DFT results

At the PBE level, In$_4$B$_2$P$_3$Sb$_3$ in P3m1 shows a mean atomic volume of 25.5 Å³/atom.
At the r2SCAN level, TaVO$_5$ in I4mm shows a mean atomic volume of 17.0 Å³/atom. When TaVO5 (Pnma) is measured, the volume is 16.19 Å³/atom (diffraction).
At the PET-MAD-S 1.6 (machine-learned potential) level, Pt$_4$Ge$_3$Si$_3$ in P-6m2 shows a mean atomic volume of 16.9 Å³/atom.
At the EAM (force field) level, hcp platinum shows a mean atomic volume of 15.1 Å³/atom. Experiment gives Pt (Fm-3m) a volume of 15.09 Å³/atom (diffraction).
At the Stillinger-Weber (force field) level, Cd$_5$HgSTe$_5$ in Cm shows a mean atomic volume of 32.3 Å³/atom.
According to PBE, ScInAl$_2$N$_4$ in I-4 (+2% (001) biaxial strain) has a mean atomic volume of 12.9 Å³/atom.
According to MACE-MPA-0 (machine-learned potential), gallium mononitride in P-6m2 has a mean atomic volume of 10.1 Å³/atom. Experimentally, GaN (P63mc) has a volume of 11.52 Å³/atom (diffraction).
At the PBE level, double perovskite strontium copper tungstate shows a mean atomic volume of 12.9 Å³/atom. In experiments on it, the volume is 12.40 Å³/atom (diffraction).
At the PBE+D3(BJ) level, FeSbS$_4$ in Cm shows a mean atomic volume of 19.0 Å³/atom.
According to PBEsol, Ti3AlN in Pm-3m has a mean atomic volume of 13.6 Å³/atom.
At the r2SCAN level, LaAu in Cmcm shows a mean atomic volume of 27.7 Å³/atom.
According to WC, GeZrO$_4$ in Cmmm has a mean atomic volume of 11.2 Å³/atom. Experiment gives GeZrO4 (I41/a) a volume of 10.41 Å³/atom (diffraction).
At the PBEsol level, Fe2CoPtNi4 in Pmmm shows a mean atomic volume of 11.3 Å³/atom.
At the PBE level, orthorhombic ruthenium ditelluride shows a mean atomic volume of 23.7 Å³/atom. In experiments on it, the volume is 22.66 Å³/atom (diffraction).
At the GFN1-xTB (tight binding) level, W$_3$MoS$_4$Se$_4$ in Pmm2 (-2% (010) biaxial strain) shows a mean atomic volume of 17.4 Å³/atom.
According to PBEsol, hexagonal hafnium diboride has a mean atomic volume of 9.7 Å³/atom. As measured, it has a volume of 9.90 Å³/atom (diffraction).
At the PBE level, Zr$_2$Fe$_2$AsI in R3m (under an applied pressure of 5 GPa) shows a mean atomic volume of 17.3 Å³/atom.
At the Tersoff (force field) level, beryllium monoxide in P4$_2$/mnm (+2% (001) biaxial strain) shows a mean atomic volume of 8.2 Å³/atom. When unstrained BeO (P42/mnm) is measured, the volume is 6.97 Å³/atom (diffraction).
According to GFN1-xTB (tight binding), GeSi3 in C2 (-4.5% biaxial strain in the (001) plane) has a mean atomic volume of 22.5 Å³/atom.
At the PBE level, BTaC$_2$ in P3m1 shows a mean atomic volume of 10.4 Å³/atom.
At the PBE+U level, Ba$_3$Mn$_{10}$O$_{17}$ in R-3m shows a mean atomic volume of 13.2 Å³/atom.
At the LDA level, WTiO$_4$ in Cmmm (+0.75% uniaxial strain parallel to [001]) shows a mean atomic volume of 10.5 Å³/atom.
At the PBEsol level, Ga2AsSb in P3m1 (remark: doubtful) shows a mean atomic volume of 25.6 Å³/atom.
According to PBE, palladium ditelluride in Pa-3 (under an applied pressure of 1 GPa) has a mean atomic volume of 25.2 Å³/atom. Experiment gives PdTe2 (P-3m1) at ambient pressure a volume of 23.90 Å³/atom (113 K, diffraction).